When the lead zinc telluride PbZnTe2 (R3m) (+1% biaxial strain in the (0001) plane) is calculated with r2SCAN+D3(BJ), the volume is 34.9 Å^3/atom.
We ran r²SCAN on the tungsten molybdenum chromium carbide WMo2CrC4 (Imm2) (Imm2 order with 44% unlike pairs) and found that its volume is 9.9 Å^3/atom.
We ran PET-OMat-S (machine-learned potential) on intermetallic Hf3Fe (Pm-3n) (remark: not the ground state) and found that its volume is 18.9 Å^3/atom.
We ran PBEsol on CaCuAs (I41md) and found that its volume is 19.7 Å^3/atom.
When YScTl2Se4 (P-1) (P-1 order) is calculated with PET-MAD-S 1.6 (machine-learned potential), the volume is 27.7 Å^3/atom.
When KPH (P1) is calculated with r²SCAN (remark: doubtful: two programs disagree under PBEsol), the volume is 25.3 Å^3/atom.
We ran rev-vdW-DF2 on the platinum tin tantalum sulfide PtSn2Ta2S10 (P-3m1) and found that its volume is 20.7 Å^3/atom.
When intermetallic Pt8Al (I4/mmm) (-2% uniaxial strain along [001]) is calculated with SevenNet-0 (machine-learned potential), the volume is 15.5 Å^3/atom.
When B2 RuAl (Pm-3m) (+1.6% biaxial strain in the (110) plane) is calculated with MACE-MPA-0 (machine-learned potential), the volume is 13.9 Å^3/atom. When unstrained RuAl (Pm-3m) is measured, the volume is 13.39 Å³/atom (diffraction).
When BP (P42/mnm) is calculated with HSE06, the volume is 12.2 Å^3/atom. Experiment gives BP (F-43m) a volume of 11.68 Å³/atom (diffraction).
When Sn7S2Se2Te3 (C2/m) (+3% uniaxial strain along [100]) is calculated with PET-OMAD-S (machine-learned potential), the volume is 28.0 Å^3/atom.
When Os2Co3Ge (P-3m1) is calculated with MACE-MPA-0 (machine-learned potential), the volume is 12.6 Å^3/atom.
We ran LDA on Ga3AlAsBi3 (Pmm2) and found that its volume is 28.3 Å^3/atom.
When the gallium thallium fluoride GaTlF6 (R-3) is calculated with PET-MAD-S 1.6 (machine-learned potential), the volume is 13.3 Å^3/atom.
We ran HSE06+D3 on Au2N4TeSe (P1) and found that its volume is 26.1 Å^3/atom.
We ran PET-OMat-S (machine-learned potential) on intermetallic AuCuNiSn (Ama2) and found that its volume is 15.4 Å^3/atom.